Calculated properties

According to GW (G0W0@HSE06), CdPb<sub>3</sub>Se<sub>4</sub> (space group Amm2, orthorhombic) has a computed minimum direct band gap of 1.222 eV and a median ħω of optical transitions of 3.422 eV.
At the r2SCAN level, chalcopyrite AgGaS<sub>2</sub> ((110) biaxial strain, ε<sub>∥</sub> = +1.6%, ε<sub>⊥</sub> = 0) shows a computed minimum direct band gap of 1.440 eV. In experiments on unstrained AgGaS2 (I-42d), the band gap is 2.7 eV.
At the revM06 level, C<sub>24</sub>H<sub>15</sub>F<sub>6</sub>O<sub>8</sub>AsS<sub>8</sub> (space group P-1, triclinic) (remark: doubtful) shows a computed minimum direct band gap of 1.233 eV.
According to r²SCAN+D3(BJ), CO<sub>2</sub>-III (space group Cmce, orthorhombic) has a computed minimum direct band gap of 7.772 eV.
At the vdW-DF-C09 level, As<sub>4</sub>C<sub>2</sub>ClFLa<sub>2</sub> (space group Pm, monoclinic) shows a computed minimum direct band gap of 0.986 eV.
According to HSE06, AlNbO<sub>6</sub>Pb<sub>2</sub> (space group Fm-3m, cubic) (-1.2% [110] uniaxial strain) has a computed minimum direct band gap of 3.702 eV, a directionally averaged hole effective mass (harmonic mean) of 0.415 m_0, an E<sub>strained</sub> − E<sub>unstrained</sub> of 1.547 meV/atom and a uniaxial stress (+ tensile, − compressive) of -3.226 GPa.
According to SCAN0, BaF<sub>6</sub>Ni (space group R-3m, rhombohedral) has a computed minimum direct band gap of 4.948 eV.
At the HSE06 level, Fr<sub>2</sub>H<sub>6</sub>Ti (space group P-3m1, trigonal) (fixed Fr<sub>2</sub>HfH<sub>6</sub> cell) shows a computed minimum direct band gap of 3.022 eV, a shear modulus (VRH average) of 4.84 GPa, a VRH Young's modulus of 12.09 GPa, an elastic modulus C<sub>11</sub> of 22.84 GPa, an elastic modulus C<sub>12</sub> of 7.51 GPa and an elastic modulus C<sub>13</sub> of 2.38 GPa.
According to mBEEF, InO<sub>4</sub>Sb (space group Cmcm, orthorhombic) has a computed minimum direct band gap of 1.517 eV.
At the HSE06+D3(BJ) level, alpha-tetrathiafulvalene (C<sub>6</sub>H<sub>4</sub>S<sub>4</sub>) (ε<sub>biax</sub> = +1% in the (001) plane) shows a computed minimum direct band gap of 2.248 eV and a directionally averaged hole effective mass (harmonic mean) of 2.092 m_0.
According to DSH, InS (space group P63/mmc) has a computed minimum direct band gap of 1.933 eV. In the lab, InS (orthorhombic, Pnnm) shows a smallest direct gap of 2.58 eV (single crystal, 10 K, optical absorption).
At the r²SCAN+SOC level, CuAu-ordered CuGaS<sub>2</sub> shows a computed minimum direct band gap of 0.876 eV. In experiments on CuGaS2 (I-42d), the band gap is 2.4 eV.